Zn2PH (P-6m2) was studied in r2SCAN meta-GGA, where its V/N equals 16.0 Å3/atom.
ferrite (Fe) was studied in optB88-vdW, where its density of states N(E) averaged over approximately E_F ± 0.2 eV equals 0.991 states/eV per atom, its average Fermi velocity equals 4.059 10⁵ m/s, its spin polarization ratio near the Fermi energy equals 43.55 %, its G_Hill equals 87.54 GPa, its Young's modulus E in the Hill approximation equals 228.3 GPa and its single-crystal elastic constant C11 equals 283.6 GPa. Measurements on it find a shear modulus of 82 GPa (α bcc), a Young's modulus of 210 GPa (99% Fe) and a C11 of 230 GPa (bcc).
Within DFT-LDA, zinc-blende ZnS (F4̄3m) (ε_biax = +1.6% in the (001) plane) (remark: doubtful) is found to have an average of the two in-plane principal stresses (tension taken as positive) of 1.387 GPa.
Within DFT (PBEsol), BaPbPI (Pmm2) is found to have a lowest ω_opt(Γ) (< 0 if imaginary) of -35.11 cm⁻¹.
Within LDA+SOC, rock-salt ScN (Fm3̄m) is found to have a density of states N(E) averaged over approximately E_F ± 0.2 eV of 0.035 states/eV per atom.
Within r2SCAN meta-GGA, orthorhombic ordered CoGe₀.₅Si₀.₅ (Pmn2₁) is found to have a density of states N(E) averaged over approximately E_F ± 0.2 eV of 0.275 states/eV per atom, a spin polarization ratio near the Fermi energy of -3.96 % and a largest atomic spin magnetic moment of 0.619 μB.
An atomically thin sheet of SiP was studied in DFT (PBEsol), where its calculated VBM–CBM gap equals 1.79 eV.
Within HSE06@PBE, monoclinic MgSnGe₂N₄ (Cm) is found to have a calculated VBM–CBM gap of 1.60 eV.
Within SevenNet-l3i5 (machine-learned potential), cubic Pb₂SrInO₆ (Fm3̄m) is found to have a V/N of 17.1 Å3/atom.
Within DFT (PBEsol), hexagonal MoPt (P6̄m2) is found to have a V/N of 15.0 Å3/atom.
Within GW (G0W0 from PBE), WZ GaAs ([0001] axis strained uniaxially by +0.75%) is found to have a calculated VBM–CBM gap of 1.09 eV. Experiment gives GaAs (phase not stated) a band gap of 1.43 eV (low-temperature grown).
Within DFT (PBE), orthorhombic TiSi₂ (Cmcm) (at the lattice parameters of HfSi₂) is found to have a density of states N(E) averaged over approximately E_F ± 0.2 eV of 0.317 states/eV per atom, a directionally averaged bare plasma frequency of 2.833 eV and a mean ρ_0 × λ over crystal directions of 26.09 10⁻¹⁶ Ω m². Measurements on unstrained TiSi2 (Fddd) find a plasma energy of 4.2 eV (Drude fit to optical constants).
tetragonal In₂GaAlN₄ (I4̄) (ε_biax = +1.5% in the (001) plane) was studied in PBE+D3, where its V/N equals 13.5 Å3/atom.
shandite Co₃Sn₂S₂ (ε_biax = -1% in the (0001) plane) was studied in DFT (PBEsol), where its calculated VBM–CBM gap equals 0.00 eV. Experiment gives unstrained Co3Sn2S2 (R-3m) a band gap of 0 eV (metallic, no gap).
monoclinic Co₂PtNiGe₈ (C2/m) (ε_biax = +0.8% in the (001) plane) was studied in DFT (PBEsol), where its V/N equals 15.6 Å3/atom.
Within DFT (PBEsol), PbGe4Se2Te3 (Cm) is found to have a ΔE_f of -0.19 eV per atom.
Within DFT (PBEsol), monoclinic AgBiO₂ (C2/m) is found to have an a-axis lattice constant of 12.39 angstrom, a b lattice parameter of 3.540 angstrom, a unit-cell edge length c of 6.614 angstrom, a calculated density of 8.068 g/cm3, a mean nearest-neighbour distance of 2.066 angstrom and a lattice angle β of the conventional cell of 98.27 deg.
tetragonal CoNiSi₄ (P4/mmm) ([100] axis strained uniaxially by -2.4%) was studied in r2SCAN meta-GGA, where its density of states N(E) averaged over approximately E_F ± 0.2 eV equals 0.164 states/eV per atom.
Within PET-OMat-S (machine-learned potential), tetragonal PbCaVO₄ (I4mm) is found to have a G_Hill of 38.85 GPa, a Young's modulus E in the Hill approximation of 104.9 GPa, a single-crystal elastic constant C11 of 173.8 GPa, a single-crystal elastic constant C12 of 54.08 GPa, a single-crystal elastic constant C13 of 106.2 GPa and a single-crystal elastic constant C33 of 196.2 GPa.
Within HSEsol, Li3SbO4 (I4/mmm) (+0.8% biaxial strain in the (001) plane) is found to have a calculated VBM–CBM gap of 3.46 eV.
Sc2TiFeO6 (Amm2) was studied in MACE-MPA-0 (machine-learned potential), where its G_Hill equals 24.11 GPa, its Young's modulus E in the Hill approximation equals 66.73 GPa, its ν_H equals 0.384, its aggregate compressional wave velocity V_P equals 6.746 km/s, its polycrystalline shear wave velocity equals 2.928 km/s and its elastic Debye temperature θ_D equals 382.2 K.
tetragonal LaIrGe₃ (I4mm) was studied in r2SCAN meta-GGA, where its lowest ω_opt(Γ) (< 0 if imaginary) equals 92.88 cm⁻¹.
rutile-type RuO₂ (ε_biax = -2.4% in the (001) plane) was studied in GFN1-xTB (tight binding), where its V/N equals 10.2 Å3/atom. In experiments on unstrained RuO2 (P42/mnm), the volume is 10.45 Å³/atom (diffraction).
Within DFT (PBEsol), rhombohedral NaVO₂ (R3̄m) (remark: not the ground state) is found to have a magnetization M of 0.50 Bohr magnetons per atom.